Simulation summary

* B2NAs (space group P-4m2, No. 115), (110) biaxial strain, ε = -0.5%: rSCAN (remark: doubtful: the gap is so narrow that the bands may be crossed or inverted) calculated Eg^dir 0.112 eV
* zinc-blende ZnTe: revPBE+D3(BJ) V/N 27.8 A^3/atom [measured: volume 28.08 Å³/atom (diffraction)]
* Co3Pd (space group P-6m2, No. 187): WC total magnetic moment per atom 1.38 μB/atom
* PdNi (space group R-3m, No. 166): DFT-PBE (remark: doubtful) total magnetic moment per atom 0.53 μB/atom
* BiSbTe3 (space group P2_1/m, No. 11), (001) biaxial strain, ε = -1%: MACE-MPA-0+D3(BJ) (machine-learned potential) V/N 32.6 A^3/atom
* Ru3Co6Ag5 (space group P3m1), on the lattice of Ru3Co6Cu5: DFT-PBEsol (remark: doubtful) total magnetic moment per atom 0.36 μB/atom
* SnSiO4 (space group Cmmm, No. 65), ε_biax = +2.4% in the (010) plane, all other strains zero: revTPSS E_strain 22.96 meV atom⁻¹, average in-plane stress (σxx + σyy)/2 (tensile > 0) 15.60 GPa
* Ni3Zr3Sb4 (space group I-43d, No. 220), under 7.5 GPa pressure: DFT-r2SCAN a 8.937 angstrom, crystal density 8.717 g/cc, average nearest-neighbor distance 2.568 angstrom, shortest Zr–neighbor distance in the first coordination shell 2.736 angstrom, longest Zr–neighbour distance in the first coordination sphere 3.100 angstrom, volume change -5.056 % [measured: Ni3Zr3Sb4 (I-43d) at ambient pressure: a = 9.066 Å (Guinier powder X-ray diffraction)]
* GaSe, sheet, on the lattice of GaTe: DFT-PBE electron affinity χ 5.28 eV
* PdPt3Ge2Si2 (space group Pm, No. 6), uniaxial strain ∥ [100]: -0.8%: DFT-r2SCAN average DOS within approximately ±0.2 eV of the Fermi level 0.235 states/eV per atom, E_strain 0.511 meV atom⁻¹, uniaxial tensile stress (negative in compression) -1.369 GPa
* AuTh (space group Cmcm, No. 63), (001) biaxial strain, ε = +3%: LDA+SOC calculated energy band gap 0.00 eV
* SrNa2GeS4 (space group I-42m, No. 121): PET-MAD-S 1.6 (machine-learned potential) V/N 24.1 A^3/atom [measured: SrNa2GeS4 (R3c): volume 23.15 Å³/atom (296 K, diffraction)]
* Sb2Te3, two-dimensional crystal, uniaxial strain of +1.6% parallel to the shortest primitive vector: DFT-PBEsol electron affinity χ 4.38 eV
* NiMnP (space group P-62m, No. 189): rSCAN average DOS within approximately ±0.2 eV of the Fermi level 0.611 states/eV per atom, spin polarisation of the electronic states near the Fermi level -11.19 %, highest spin magnetic moment among all atomic sites 2.939 μB
* ZnMgO2 (space group R3m, No. 160), (0001) biaxial strain, ε = +1%: rigid-ion Morse (force field) (remark: without LO-TO splitting) maximum zone-center phonon frequency (no LO-TO splitting) 639 cm⁻¹
* V2O5 (space group Cmmm, No. 65), in the Ta2O5 lattice: DFT-PBE (remark: without LO-TO splitting) maximum zone-center phonon frequency (no LO-TO splitting) 534 cm⁻¹ [measured: unstrained V2O5 (layered V2O5 (PDF 41-1426), Pmmn): highest zone-centre phonon 996 cm⁻¹ (powder, operando Raman spectroscopy)]